| Crystal | Symmetry | System | lab value | Functional | Result |
|---|---|---|---|---|---|
| Al<sub>3</sub>Co<sub>4</sub>Ge | Pmmm | Mn at the Co position (next to 8 Al), 1 in every 16 substituted | - | r2SCAN | density of states within about 0.4 eV of the Fermi energy 0.367 states/eV per atom; spin polarisation near the Fermi level 34.51 %; net spin magnetic moment per cell 11.43 Bohr magnetons; max. atomic spin moment m<sub>s</sub> 3.170 Bohr magnetons |
| Ba<sub>2</sub>S | P4/nmm | neutral vacancy on the Ba sublattice (5-fold site), calculated in a cell of 24 atoms | - | HSE06 | density of states within about 0.4 eV of the Fermi energy 0.504 states/eV per atom |
| EuGe2-type barium disilicide | - | - | - | AM05 | density of states within about 0.4 eV of the Fermi energy 0.322 states/eV per atom |
| BiP<sub>5</sub>Rh<sub>9</sub> | P2 | large pair separation | - | PBEsol | density of states within about 0.4 eV of the Fermi energy 0.425 states/eV per atom; pair binding energy (negative = bound) 0.224 eV |
| CrV<sub>3</sub>Zr<sub>2</sub> | R-3m | - | - | r2SCAN | density of states within about 0.4 eV of the Fermi energy 1.318 states/eV per atom |
| La2Au3Al4Ge | P-4m2 | neutral Al vacancy (site 2 of 3), 30-atom cell | - | r2SCAN+D3(BJ)+SOC | density of states within about 0.4 eV of the Fermi energy 0.437 states/eV per atom |
| Bi<sub>2</sub>Hf<sub>3</sub>NiZr<sub>3</sub> | P31m | neutral vacancy on the Zr sublattice, calculated in a cell of 27 atoms | - | HSE06 | density of states within about 0.4 eV of the Fermi energy 0.587 states/eV per atom |
| Ru<sub>5</sub>Si | P2/m | - | - | r2SCAN | density of states within about 0.4 eV of the Fermi energy 1.007 states/eV per atom |
| CrPd<sub>14</sub>Te | P4/mmm | neutral vacancy on the Pd sublattice (site 1 of 5), calculated in a cell of 32 atoms | - | OFR2 | density of states within about 0.4 eV of the Fermi energy 1.251 states/eV per atom; spin polarisation near the Fermi level 16.90 %; max. atomic spin moment m<sub>s</sub> 3.276 Bohr magnetons |
| AlCaPt<sub>2</sub>Sc | I-4m2 | - | - | SOGGA | density of states within about 0.4 eV of the Fermi energy 0.556 states/eV per atom |
| RuSe<sub>8</sub>Ta<sub>3</sub> | Cm | - | - | MS-PBEl | density of states within about 0.4 eV of the Fermi energy 0.421 states/eV per atom |
| MgS<sub>4</sub>ScTi | Imma | neutral Sc antisite on the Mg site, calculated in a cell of 28 atoms | - | r2SCAN | density of states within about 0.4 eV of the Fermi energy 0.266 states/eV per atom; spin polarisation near the Fermi level 85.35 %; net spin magnetic moment per cell 4.996 Bohr magnetons; max. atomic spin moment m<sub>s</sub> 1.015 Bohr magnetons |
| MnPd9Au2 | P4/mmm | Ni substituting for Au, 1 in 8 | - | PBEsol | density of states within about 0.4 eV of the Fermi energy 1.195 states/eV per atom; spin polarisation near the Fermi level 0.03 %; net spin magnetic moment per cell 22.27 Bohr magnetons; max. atomic spin moment m<sub>s</sub> 3.928 Bohr magnetons |
| AcGeMoO<sub>6</sub> | P312 | neutral Mo self-interstitial, calculated in a cell of 27 atoms | - | r2SCAN | density of states within about 0.4 eV of the Fermi energy 0.275 states/eV per atom; spin polarisation near the Fermi level 16.62 %; net spin magnetic moment per cell 6.161 Bohr magnetons; max. atomic spin moment m<sub>s</sub> 1.489 Bohr magnetons |
| Al<sub>6</sub>IrNi<sub>4</sub>Pt | P1 | - | - | optB88-vdW | density of states within about 0.4 eV of the Fermi energy 0.379 states/eV per atom |
| Cu<sub>2</sub>NiZn<sub>3</sub> | P-3m1 | - | - | HSE06 | density of states within about 0.4 eV of the Fermi energy 0.258 states/eV per atom |
| Ag<sub>8</sub>Ga<sub>4</sub>Sr | P-1 | - | - | PBEsol | density of states within about 0.4 eV of the Fermi energy 0.303 states/eV per atom |
| Al<sub>6</sub>PtSr | P4/mmm | neutral Pt antisite on the Al site (5-fold site), calculated in a cell of 32 atoms | - | r2SCAN+SOC | density of states within about 0.4 eV of the Fermi energy 0.307 states/eV per atom |
| Ru3CoNi2Al6 | Amm2 | neutral Al vacancy (next to 6 Al, 2 Co, 4 Ni and 2 Ru), 24-atom cell | - | MS0 | density of states within about 0.4 eV of the Fermi energy 0.551 states/eV per atom |
| Ag<sub>3</sub>ScZn<sub>8</sub> | P3m1 | - | - | HSE06 | density of states within about 0.4 eV of the Fermi energy 0.292 states/eV per atom |
| AlSc<sub>2</sub> | P6<sub>3</sub>/mmc | Zn at the Al position, 1 in every 12 substituted | - | PBEsol | density of states within about 0.4 eV of the Fermi energy 1.094 states/eV per atom |
| CGe<sub>8</sub>Si | Imm2 | - | - | HSE06 | density of states within about 0.4 eV of the Fermi energy 0.028 states/eV per atom |
| Pd4Cu3Sn2 | C2/m | - | - | PBEsol | density of states within about 0.4 eV of the Fermi energy 0.333 states/eV per atom |
| cubic Laves phase Cr<sub>2</sub>Nb | - | Au at the Nb position, 1 in every 8 substituted | - | MS1 | density of states within about 0.4 eV of the Fermi energy 0.860 states/eV per atom |
| A15 Ti3Ir | Pm-3n | Al substituting for Ti, 1 in 24 | - | vdW-DF3-opt2 | density of states within about 0.4 eV of the Fermi energy 1.293 states/eV per atom |
| Co<sub>5</sub>W | P-62m | - | - | PBEsol | density of states within about 0.4 eV of the Fermi energy 1.186 states/eV per atom; spin polarisation near the Fermi level -16.07 %; max. atomic spin moment m<sub>s</sub> 0.859 Bohr magnetons |
| HfMo<sub>3</sub>N<sub>6</sub>Nb<sub>2</sub> | P312 | - | - | optB88-vdW | density of states within about 0.4 eV of the Fermi energy 0.386 states/eV per atom |
| CaPd4Ge2 | P42/mnm | Ag substituting for Pd, 1 in 16 | - | r2SCAN | density of states within about 0.4 eV of the Fermi energy 0.438 states/eV per atom |
| AgCo<sub>4</sub>Ta | F-43m | neutral vacancy on the Ag sublattice, calculated in a cell of 24 atoms | - | HISS | density of states within about 0.4 eV of the Fermi energy 0.418 states/eV per atom; spin polarisation near the Fermi level -27.02 %; net spin magnetic moment per cell 23.06 Bohr magnetons; max. atomic spin moment m<sub>s</sub> 2.000 Bohr magnetons |
| Ni<sub>6</sub>Si<sub>4</sub>Zr | P-6m2 | Sn at the Si position (6-fold site), 1 in every 12 substituted | - | r2SCAN | density of states within about 0.4 eV of the Fermi energy 0.484 states/eV per atom |
| Ti3Pt | Pm-3n | Mg substituting for Pt, 1 in 8 | - | r2SCAN+D3(BJ) | density of states within about 0.4 eV of the Fermi energy 1.131 states/eV per atom |
| NiPt | Pmc2<sub>1</sub> | - | Ni0.5Pt0.5 (alloy, Fm-3m): ordered moment = 0.28 μB (for Ni, magnetic diffuse neutron scattering) | PBEsol | density of states within about 0.4 eV of the Fermi energy 1.518 states/eV per atom; spin polarisation near the Fermi level -36.90 %; max. atomic spin moment m<sub>s</sub> 0.674 Bohr magnetons |